Compound	Symmetry	System	Method	Remark	Result	expt.
ZnHg2S2Se	Cmc2_1	-	PET-OMat-S (machine-learned potential)	-	shear modulus (Hill average) 19.06 GPa; Young's modulus (Hill average) 50.86 GPa; Poisson's ratio (Hill average) 0.334; longitudinal speed of sound in a polycrystal 3.414 km/s; transverse speed of sound in a polycrystal 1.704 km/s; elastic Debye temperature 192.9 K	-
Cs3SF	Pm-3m	-	WC	-	lowest optical phonon at the zone centre (negative if imaginary) -37.25 cm⁻¹	-
C17H15NO4	P1	under 6 GPa pressure	rVV10	doubtful: the cell isn't fully relaxed	calculated band gap 1.90 eV	-
Y2ScZn6Al6	Fmmm	+1.2% [001] uniaxial strain	PET-OMat-S (machine-learned potential)	-	volume 18.3 Å³/atom	-
Y3TaO7	Cmcm	-	r2SCAN meta-GGA	doubtful	mean electron effective mass 1.46 m_e	-
Mg3HgSSe3	Pm	-	r2SCAN meta-GGA	-	mean electron effective mass 0.19 m_e	-
ZrCrIr6	P4/mmm	-	DFT (PBEsol)	-	net magnetic moment 0.07 μB/atom	-
C10H4N2S2	P2_1/c	-	r2SCAN+D3(BJ)	-	formation energy 0.14 eV/atom	-
LuInO3	R3c	-	HSE06 hybrid DFT	-	density 8.477 g/cm³; mean distance to the nearest neighbour 2.140 Å; lattice constant a 5.570 Å; lattice constant c 14.78 Å; mean distance from the In site to its 6 nearest neighbours 2.199 Å	LuInO3 (P63cm): density = 8.3 g/cm³
NbGe2	I4/mmm	-	vdW-DF2	-	volume 18.2 Å³/atom	-
In4P2BiSb	Pm	50% unlike-species pairs, Pm ordering	LAK	doubtful: it includes the strain energy of another functional's geometry	energy relative to the Pmm2 order 0.571 meV/atom	-
Mn6In2N	P4/mmm	-	r2SCAN meta-GGA	-	density of states within about 0.2 eV of the Fermi level 0.600 states/eV per atom; spin polarisation near the Fermi level -55.69 %; largest spin moment on one atom 3.693 μB	-
TeO3	Ama2	-	rev-vdW-DF2	doubtful	hole mass (harmonic mean over directions) 2.760 m_e	-
LiLuPdGe	F-43m	-	r2SCAN meta-GGA	-	lowest optical phonon at the zone centre (negative if imaginary) 141.2 cm⁻¹	-
α-CuGaO2	-	+1.12% shear, axes [1-100] and [0001]	r2SCAN meta-GGA	-	calculated smallest direct gap 2.137 eV	unstrained CuGaO2 (Pna21): band gap = 1.47 eV (powder, diffuse reflectance absorption edge)
TiMoAs2	Pmc2_1	+1% [001] uniaxial strain	DFT (PBEsol)	-	volume 16.3 Å³/atom	-